formula	symmetry	case	theory	remark	result	experimental value
NiBi2O6	P42/mnm, no. 136	-	HSEsol	-	formation energy per atom -0.94 eV per atom	-
SnIn10S14	Pm, no. 6	-	G0W0 from r2SCAN	-	offset of the lowest direct bandgap above the fundamental bandgap in one-shot GW before excitonic corrections 0.22 eV	-
ZrCaSb	P4/nmm, no. 129	-	RPA on RPBE's orbitals, for r2SCAN's lowest face	-	RPA surface energy 0.58 J/m^2	-
SiS2	P21/c	-	rev-vdW-DF2	-	cell volume per atom 22.8 A^3/atom	SiS2 (I-42d): volume 21.34 Å³/atom (diffraction)
NaCuZnGa3	C2/m	-	r2SCAN	-	D_calc 5.62 g cm⁻³; energy relative to the most stable decomposition products 29 meV atom⁻¹; E_coh 2.64 eV per atom; D(EF) 0.13 per eV per atom	-
(110) GaBe2Ti2 surface	P4/mbm, no. 127	slab: large	the study of adsorption in BEEF-vdW (on RPBE's structures)	-	σ_BEEF-vdW(ΔE_ads(H)) 0.10 eV	-
TaCuRb2Te4	Fddd, no. 70	v_Te^×, in the tellurium-rich limit	r2SCAN+rVV10	-	formation enthalpy 3.06 eV	-
ThCu2Zn9	I41/amd	-	r2SCAN	-	G 73 GPa; Young's modulus (Y) 180 GPa	-
TiFePt2	P4/mmm	-	r2SCAN	-	G 113 GPa; Young's modulus (Y) 288 GPa	-
Cu2GeO3	Cc	Ga on Ge's site	the study of a defect (r2SCAN, against HSE06's band edges)	-	formation energy of the defect with the Fermi level at mid-gap, under growth conditions that favour it -0.02 eV	-
B2 scandium monoantimonide	-	-	r2SCAN+rVV10	-	computed electronic band gap 0.00 eV	-
ThPdGa5	P4/mmm	-	r2SCAN	-	cell volume per atom 19.5 A^3/atom	-
(110) ZrMg8 surface	I4/mmm, no. 139	-	r2SCAN	on (110), next to Mg	final-state energy for H2 dissociation onto adjacent sites (r2SCAN) -0.17 eV	-
In3CuP2Te2	P-4m2, no. 115	-	HSE06	-	computed minimum direct band gap 0.76 eV; computed band gap with SOC 0.59 eV	-
Mo3N2	Fddd	-	r2SCAN+rVV10	-	incompressibility 334 GPa	-
CuLa	Pnma, no. 62	-	r2SCAN	-	area-averaged γ of the equilibrium crystal shape (ECS) 0.97 J/m^2; dominant facet family's share of the equilibrium crystal shape (ECS) area 22 %; flatness of the equilibrium crystal shape 1.027; elongation of the Wulff shape 1.07; Wadell sphericity of the Wulff polyhedron 0.95; formation energy of a 5-nanometer particle 0.024 eV per atom	-
Zr2TcIn	Fm-3m	-	r2SCAN+rVV10	with most of the surface rearranged	area-averaged γ of the equilibrium crystal shape (ECS) 1.75 J/m^2; dominant facet family's share of the equilibrium crystal shape (ECS) area 46 %; flatness of the equilibrium crystal shape 1; elongation of the Wulff shape 1; Wadell sphericity of the Wulff polyhedron 0.96; formation energy of a 5-nanometer particle -0.042 eV per atom	-
AgHg2InSe4	Cm	-	r2SCAN+rVV10	-	formation energy per atom -0.34 eV per atom	-
ordered Cd0.5Zn0.5Te	I-42d, no. 122	-	HSE06	-	valence band complexity factor Nv*K* from HSE06 1.6; smallest eigenvalue of the HSE06 hole effective mass tensor 0.50 mₑ; HSE06-calculated hole mass mh along the highest-mass direction 0.51 mₑ; minimum vertical separation between the two highest valence bands near the VBM (HSE06) 0.01 eV; assured HSE06 complexity factor for holes 1.6; assured hole density-of-states effective mass (HSE06) 0.70 mₑ	-
HfCaN2	R-3m, no. 166	-	HSE06	-	computed minimum direct band gap 2.33 eV; computed band gap with SOC 1.40 eV	-
Zr6CrY17O36	P1, no. 1	-	r2SCAN	the magnetic order is undecided	maximum local magnetic moment 3.14 μ_B; saturation magnetic polarisation Js 0.04 T; energy gain of the FM state over the most stable alternative spin configuration 0.0 meV per magnetic atom	-
(131) FeSiB surface	Cmcm, no. 63	-	r2SCAN	on (131), next to B, Fe and Si	final-state energy for H2 dissociation onto adjacent sites (r2SCAN) -0.50 eV	-
(21-31) WTa6 surface	R-3, no. 148	-	r2SCAN+rVV10	-	vacuum work function 4.94 eV	-
NaAuSe2O6	P-1, no. 2	-	HSE06	-	computed electronic band gap 3.59 eV	-
(321) CdNa2S2 surface	Ibam, no. 72	-	r2SCAN+rVV10	-	surface energy per unit area 0.51 J/m^2	-
(210) CdAg2La surface	Fm-3m, no. 225	-	r2SCAN	perhaps lowered by a distortion	surface energy per unit area 0.84 J/m^2	-
D03 Ta3W	Fm-3m	(111) surface	r2SCAN+rVV10	-	vacuum work function 4.00 eV	-
BaBi2O4	C2/m	Sn on Bi's site	the study of a defect in HSE06 (with r2SCAN+rVV10's lattice and size correction)	-	donor level below the CBM (HSE06) 1.60 eV; HSE06 defect acceptor level above the VBM 2.18 eV; HSE06 trap depth of the deepest defect level, relative to the nearest band edge 1.60 eV	-
Ti4Sb2O11	C2/c, no. 15	-	r2SCAN	-	cell volume per atom 12.4 A^3/atom	-
Fe7Co2	P-3m1	-	r2SCAN+rVV10	38% if the elements aren't told apart	dominant facet family's share of the equilibrium crystal shape (ECS) area 20 %	-
(130) GaZr4N2 surface	Cmcm, no. 63	-	the study of adsorption in HSE06 (starting from r2SCAN's structures)	-	adsorption energy E_ads of O at the HSE06 level -3.064 eV	-
ordered Ga0.5Al0.5N	P3m1, no. 156	-	HSE06 with spin-orbit coupling where it matters, at 300 K	-	electron density-of-states effective mass (HSE06) 0.26 mₑ	-